r2SCAN gives sanmartinite (WZnO4) ((010)-plane biaxial strain: +2%, cell clamped out of plane) (remark: doubtful) a directionally averaged hole effective mass (harmonic mean) of 1.657 m_0.

PET-OMat-S (machine-learned potential) gives tetragonal Ga2Cu2Dy in I4/mmm, no. 139 a bulk elastic modulus of 91 GPa.

SevenNet-l3i5 (machine-learned potential) gives rhombohedral PdNiSrSi in R3m, no. 160 (remark: without LO-TO splitting) a maximum zone-center phonon frequency (no LO-TO splitting) of 333 cm^-1.

HSE06 gives tetragonal InSrBa2O in P4/mmm, no. 123 a density of states within about 0.2 eV of the Fermi energy of 0.510 states/eV per atom, a G_Hill of 21.26 GPa, an isotropic Young's modulus in the Voigt–Reuss–Hill (VRH) scheme of 52.78 GPa, a C11 of 54.65 GPa, a C12 of 11.27 GPa and a C13 of 30.50 GPa.

PBEsol predicts that hexagonal Ga2Pt4TaSc in P-6m2, no. 187 (constrained to the ScTaNi4Ga2 lattice) has a density of states within about 0.2 eV of the Fermi energy of 0.365 states/eV per atom.

MACE-MPA-0 (machine-learned potential) predicts that rhombohedral CuW4Nb2Ta in R-3m, no. 166 has a G_Hill of 69.91 GPa, an isotropic Young's modulus in the Voigt–Reuss–Hill (VRH) scheme of 192.3 GPa, a C11 of 356.0 GPa, a C12 of 213.5 GPa, a C13 of 197.6 GPa and a C33 of 384.3 GPa.

PBEsol predicts that Ag2Sb2SeS5 in Cm has a calculated electronic band gap of 0.0 eV.

BEEF-vdW predicts that Cu7Si2 in P-3m1 has a density of states within about 0.2 eV of the Fermi energy of 0.249 states/eV per atom.

LDA gives trigonal CuYP2S6 in P-31c, no. 163 a calculated Eg^dir of 1.255 eV.

PBEsol gives orthorhombic GeHfO4 in Amm2, no. 38 (remark: without LO-TO splitting) a maximum zone-center phonon frequency (no LO-TO splitting) of 992 cm^-1.

LDA predicts that tetragonal CoOF in P4_12_12, no. 92 (90° spin spiral) has a net magnetization of 0.0 μ_B/atom.

r2SCAN gives orthorhombic MnCdOS in Pmmn, no. 59 (spin-parallel state) a density of states within about 0.4 eV of the Fermi energy of 0.224 states/eV per atom, a spin polarization ratio near the Fermi energy of 41.99 % and a highest spin moment of any atom of 3.785 μ_B.

PBEsol predicts that rock-salt MoC has a density of states within about 0.2 eV of the Fermi energy of 0.642 states/eV per atom, a Fermi velocity averaged over the Fermi surface of 5.743 10⁵ m/s and a total energy with respect to the WC structure type of 296.6 meV atom⁻¹.

r2SCAN gives chalcopyrite GaCuSe2 (+3.6% [110]/[001] shear strain) a calculated electronic band gap of 0.5 eV. As measured, unstrained GaCuSe2 (chalcopyrite, I-42d) has a band gap of 1.7 eV.

r2SCAN predicts that tetragonal PdSr3Ca in I4mm, no. 107 has a density of states within about 0.2 eV of the Fermi energy of 0.730 states/eV per atom, a G_Hill of 11.02 GPa, an isotropic Young's modulus in the Voigt–Reuss–Hill (VRH) scheme of 27.24 GPa, a C11 of 38.83 GPa, a C12 of 10.94 GPa and a C13 of 9.03 GPa.

LDA predicts that Mn3Al3SiGe2 in Aem2 (remark: doubtful: it includes the strain energy of another functional's geometry) has an energy difference ΔE with respect to the Fmm2 ordered configuration of -1.904 meV atom⁻¹.

PBEsol gives orthorhombic Ag3FeF7 in Cmmm, no. 65 (+1.8% [100]/[001] shear strain) an optical reflectivity at a wavelength of 589 nm of 1.683 %, a n(589 nm) of 1.197, an extinction coefficient at 589 nm of 0.208, a n(193 nm) of 1.613 and an extinction coefficient at 193 nm of 0.477.

HSE06 gives cubic GaV3C in Pm-3m, no. 221 (constrained to the Ti3GaC lattice) a bulk elastic modulus of 127 GPa.

HSE06 gives rhombohedral Al2Zn3S5Se in R3, no. 146 ((0001) plane strained biaxially by +1%) a lattice constant a of 6.740 angstrom, a length of lattice vector c of 18.30 angstrom, a calculated density of 3.385 g cm⁻³, an average nearest-neighbor distance of 2.304 angstrom, a minimum first-shell distance around Se of 2.387 angstrom and a maximum first-shell bond length around selenium of 2.387 angstrom.

r²SCAN+D3(BJ) gives 1T-PtSe2 in P-3m1 (+3.6% shear strain between [1-100] and [11-20]) an average nearest-neighbor distance of 2.500 angstrom, a minimum first-shell distance around Se of 2.500 angstrom and a maximum first-shell bond length around selenium of 2.529 angstrom.

HSE06 gives orthorhombic SnCd2SiAs4 in Aem2, no. 39 a calculated electronic band gap of 0.4 eV.

PBEsol predicts that inverse perovskite InSc3N ((111) plane strained biaxially by -1.2%) has a density of states within about 0.2 eV of the Fermi energy of 0.452 states/eV per atom, an elastic strain energy of 4.378 meV atom⁻¹ and an average in-plane stress (tensile positive) of -3.300 GPa.

HSE06 predicts that Rb2SiAsP in Ima2 (on the lattice of K2SiAsP) has a calculated Eg^dir of 2.475 eV and a directionally averaged hole effective mass (harmonic mean) of 0.733 m_0.

LDA gives hexagonal BiIn2Ni3 in P6/mmm, no. 191 (P6/mmm atomic arrangement with 67% mixed pairs) (remark: doubtful: a label or description may not fit the structure that was computed) a density of states within about 0.4 eV of the Fermi energy of 0.675 states/eV per atom.

LDA gives rhombohedral Tl2O in R-3m, no. 166 (uniaxial strain ε = -0.75% along [11-20]) a mean atomic volume of 21 Å3/atom. Experimentally, unstrained Tl2O (R-3m) has a volume of 22.51 Å³/atom (diffraction).

HSE06 gives orthorhombic Sn2Te in Cmcm, no. 63 (remark: doubtful: it includes the strain energy of another functional's geometry) a formation enthalpy of -0.1 eV atom⁻¹.

r2SCAN gives tetragonal AlPt6Cr in P4/mmm, no. 123 a net magnetization of 0.4 μ_B/atom.

r²SCAN+rVV10 gives tetragonal PtLuC2 in P4/nmm, no. 129 a mean atomic volume of 13 Å3/atom.

HSE06 gives cubic MoTa3C4 in Pm-3m, no. 221 a density of states within about 0.2 eV of the Fermi energy of 0.309 states/eV per atom.

HSE06 gives rhombohedral AlScO3 in R-3c, no. 167 a calculated electronic band gap of 5.8 eV.

B3LYP predicts that orthorhombic VOF2 in Imm2, no. 44 (spin-parallel state) has a calculated electronic band gap of 3.6 eV.

PBEsol gives cubic SrTlF3 in Pm-3m, no. 221 (remark: doubtful: two programs disagree under PBEsol) a mean atomic volume of 21 Å3/atom.